Calculated properties

Task: estimate the HSE06 result for tetragonal V5Mo2 (I4/mmm) (at p = 10 GPa).
Answer: cell volume per atom 13.1 Å^3/atom

Q: What does HSE06 give for K3RbSr4Bi4 (I4mm)?
A: The cell volume per atom is 46.8 Å^3/atom.

Q: What does HSE03+SOC give for rhombohedral HfCuAg3Zn (R3m)?
A: The cell volume per atom is 17.3 Å^3/atom.

Task: estimate the HSE06 result for rhombohedral CdO (R3m).
Answer: cell volume per atom 16.3 Å^3/atom
As measured, CdO (Fm-3m) has a volume of 12.95 Å³/atom (diffraction).